DFT results

When Nd<sub>4</sub>B<sub>4</sub>O<sub>11</sub>F<sub>2</sub> (C2/c) is calculated with r2SCAN+rVV10, the bulk modulus is 158 GPa.
When AgAsO3 (R-3) (temperature: 300) is calculated with hybrid DFT (HSE06), the lattice thermal conductivity along c at 300 K by the Boltzmann equation in HSE06 is 0.99 W/(m K).
We ran hybrid DFT (HSE06) on NdZnAsO (P4/nmm) (remark: 4f levels left out) and found that its calculated band gap is 1.6 eV. In experiments on it, the band gap is 1.9 eV (optical).
We ran DFT (r2SCAN) on BiGa<sub>2</sub>S<sub>4</sub> (P4/nnc) and found that its lattice thermal conductivity along a at 300 K by the Boltzmann equation in r2SCAN is 3.20 W/(m K), its lattice thermal conductivity along b at 300 K by the Boltzmann equation in r2SCAN is 3.20 W/(m K), its lattice thermal conductivity along c at 300 K by the Boltzmann equation in r2SCAN is 7.33 W/(m K), its free path beyond which half of the heat is carried at 300 K by the Boltzmann equation in r2SCAN is 58.5 nm, its mean lattice thermal conductivity with one isotope of each element at 300 K by the Boltzmann equation in r2SCAN is 4.65 W/(m K) and its share of the heat-carrying phonons' scattering that is by four-phonon collisions at 300 K by the Boltzmann equation in r2SCAN is 7.8 %.
We ran hybrid DFT (HSE06) on rhombohedral Bi<sub>2</sub>Te<sub>3</sub> and found that its magnetic moment is 0.0 μB/atom.
We ran DFT (r2SCAN) on TaCuSi (Pnma) and found that its magnetic moment is 0.0 μB/atom.
When Sc<sub>3</sub>SbTe<sub>2</sub> (R-3m) is calculated with r2SCAN+rVV10, from the optical spectrum, the plasma energy of the free electrons is 3.23 eV.
When VIrBe<sub>4</sub> (F-43m) is calculated with G0W0@r2SCAN, the lifetime of electrons at 2 eV by G0W0 is 2.41 fs, the inelastic mean free path of electrons at 2 eV by G0W0 is 1.0 nm, the inelastic mean free path of electrons at 5 eV by G0W0 is 0.8 nm, the lifetime of holes at 2 eV by G0W0 is 10.2 fs and the inelastic mean free path of holes at 2 eV by G0W0 is 2.4 nm.
We ran hybrid DFT (HSE06) on 1T-HfSe2 (P-3m1) and found that its calculated least direct gap is 2.27 eV. In the lab, HfSe2 (P-3m1) shows a smallest direct gap of 2.02 eV (1T, reflectivity).
We ran DFT (r2SCAN) on hexagonal WSi2 (P6222) and found that its volume is 13 Å³/atom. Measurements on WSi2 (I4/mmm) find a volume of 13.48 Å³/atom (diffraction).
When Ba<sub>2</sub>CuSn<sub>3</sub> (Fmmm) is calculated with r2SCAN+rVV10, the formation energy is -0.6 eV/atom.
We ran DFT (r2SCAN) on a Zr<sub>3</sub>Os(211) slab (I-42m) and found that its surface energy is 1.8 J/m2.
We ran DFT (r2SCAN) on Pt<sub>3</sub>Au<sub>2</sub> (R-3m) and found that its volume is 16 Å³/atom.
We ran DFT (r2SCAN) on an Y<sub>2</sub>Zr<sub>3</sub>Si<sub>4</sub>(210) slab (P4<sub>1</sub>2<sub>1</sub>2) and found that its surface energy is 1.8 J/m2.
We ran r2SCAN+rVV10 on K<sub>2</sub>Ga<sub>3</sub> (I4/mmm) and found that its volume is 27 Å³/atom.
When ZrNF (P21/c) is calculated with DFT (r2SCAN), the bulk modulus is 162 GPa.
When Y<sub>4</sub>N<sub>3</sub>S (R-3m) is calculated with DFT (r2SCAN), the formation energy is -2.0 eV/atom.
When Pt2Ge3 (Pnma) is calculated with DFT (r2SCAN), the spin polarisation of the current, negative for the minority spin is 0.00 %, the lowest plasma frequency of any direction is 2.04 eV, the highest plasma frequency of any direction is 4.89 eV, the resistivity times mean free path is 24.0 10⁻¹⁶ Ω m², the resistivity times mean free path, along the best axis is 14.8 10⁻¹⁶ Ω m² and the resistivity times mean free path, along the worst axis is 69.6 10⁻¹⁶ Ω m².
We ran DFT (r2SCAN) on Nd3GaO6 (Cmc21) and found that its lattice thermal conductivity along a at 300 K by the Boltzmann equation in r2SCAN is 4.42 W/(m K), its lattice thermal conductivity along b at 300 K by the Boltzmann equation in r2SCAN is 3.82 W/(m K), its lattice thermal conductivity along c at 300 K by the Boltzmann equation in r2SCAN is 5.80 W/(m K), its free path beyond which half of the heat is carried at 300 K by the Boltzmann equation in r2SCAN is 66.7 nm, its mean lattice thermal conductivity with one isotope of each element at 300 K by the Boltzmann equation in r2SCAN is 4.71 W/(m K) and its share of the heat-carrying phonons' scattering that is by four-phonon collisions at 300 K by the Boltzmann equation in r2SCAN is 5.4 %.
When Sr<sub>2</sub>MnTaO<sub>6</sub> (C2/m) is calculated with r2SCAN+U, the volume is 13 Å³/atom.
We ran r2SCAN, of the electrons alone, at long wavelengths on hexagonal La2O2S (P-3m1) and found that its birefringence is 0.016 and its refractive index is 2.207. As measured, it has a refractive index of 2.21.
We ran r2SCAN+rVV10 on zinc-blende ZnS (F-43m) and found that its mean linear thermal expansion at 300 K in the full quasi-harmonic approximation by r2SCAN is 6.7 10⁻⁶/K and its share of the positive part of the expansion at 300 K that modes with a negative Grüneisen parameter cancel, by r2SCAN is 12 %. Measurements on ZnS (F-43m) find a linear thermal expansion coefficient of 6.2 10⁻⁶/K (zincblende, 300 K).
We ran DFT (r2SCAN) on Ho<sub>6</sub>TaO<sub>12</sub> (R-3) and found that its density is 8.96 g/cm³ and its energy above competing phases is 15 meV/atom.
We ran r2SCAN+rVV10 on MgBe<sub>2</sub>P<sub>2</sub> (P-3m1) and found that its magnetic moment is 0.0 μB/atom.
When SrMg<sub>3</sub>GeN<sub>4</sub> (Cm) is calculated with Boltzmann equation in r2SCAN, the share of the lattice thermal conductivity that is tunnelling between modes at 300 K by the Boltzmann equation in r2SCAN is 2.00 %, the ratio of the best direction's lattice thermal conductivity to the worst's at 300 K by the Boltzmann equation in r2SCAN is 2.22, the lattice thermal conductivity in r2SCAN at 300 K in the worst direction is 5.84 W/(m K), the mean width of the phonons, as a share of their frequency, at 300 K by the Boltzmann equation in r2SCAN is 1.20 % and the mean lattice thermal conductivity at 300 K by the Boltzmann equation in r2SCAN is 8.75 W/(m K).
When orthorhombic SrPbO<sub>3</sub> is calculated with DFT (r2SCAN), the shear modulus is 57 GPa and the Young's modulus is 148 GPa.
When Ba2NiRuO6 (Fm-3m) is calculated with r2SCAN, with independent particles, the film's extinction coefficient k at 193 nm is 0.52, the film's refractive index n at 193 nm is 1.58 and the thickness for an optical density of 3 at 193 nm is 206 nm.
We ran DFT (r2SCAN) on Hf<sub>5</sub>Sb<sub>4</sub> (P6<sub>3</sub>/mcm) and found that its resistivity times mean free path is 18.0 10⁻¹⁶ Ω m², its resistivity times mean free path, along the best axis is 12.3 10⁻¹⁶ Ω m², its resistivity times mean free path, along the worst axis is 23.6 10⁻¹⁶ Ω m² and its spin polarisation of the current, negative for the minority spin is 0.00 %.
When GaAlSb<sub>2</sub> (R3m) is calculated with hybrid DFT (HSE06), the lattice thermal conductivity in its best direction at 300 K by the Boltzmann equation in HSE06 is 44.12 W/(m K).
When Sr<sub>2</sub>Ag<sub>5</sub>Ga<sub>5</sub> (Pmmm) is calculated with linear response in r2SCAN, the electron-phonon coupling λ is 0.65.
When changchengite (BiIrS) is calculated with r2SCAN+rVV10, the lattice thermal conductivity along a at 300 K by the Boltzmann equation in r2SCAN is 18.72 W/(m K), the lattice thermal conductivity along b at 300 K by the Boltzmann equation in r2SCAN is 18.72 W/(m K), the lattice thermal conductivity along c at 300 K by the Boltzmann equation in r2SCAN is 18.72 W/(m K), the free path beyond which half of the heat is carried at 300 K by the Boltzmann equation in r2SCAN is 175.6 nm, the mean lattice thermal conductivity with one isotope of each element at 300 K by the Boltzmann equation in r2SCAN is 18.85 W/(m K) and the share of the heat-carrying phonons' scattering that is by four-phonon collisions at 300 K by the Boltzmann equation in r2SCAN is 5.4 %.
We ran r2SCAN+rVV10 on β-Nb<sub>2</sub>N and found that its magnetic moment is 0.0 μB/atom.